formula & space group & case & measured & functional & remark & result \\
\hline
ScTeCl & - & Si substituting for Sc in a sheet, under +1% of biaxial strain in its plane, 25% Si & - & GGA-PBE & - & work function 4.81 eV \\
rhombohedral GeSe & R3m & sheet, 2 layers & GeSe (orthorhombic (GeS-type, Pnma)): ionisation energy = 5.47 eV (photoemission) & HSE06@PBE & doubtful & ionization energy 5.76 eV \\
In2 S1 Se1 & R3m & - & - & mBJ & - & calculated widest gap near the Fermi level 1.328 eV; calculated gap between filled and empty levels 1.328 eV \\
Ge1 Mg1 O6 Si1 Zn1 & R3 & antimony-for-magnesium substitution (SbMg), 1 in 4 & - & PET-OMat-S+D3(BJ) (machine-learned potential) & - & substitution energy 6.72 eV \\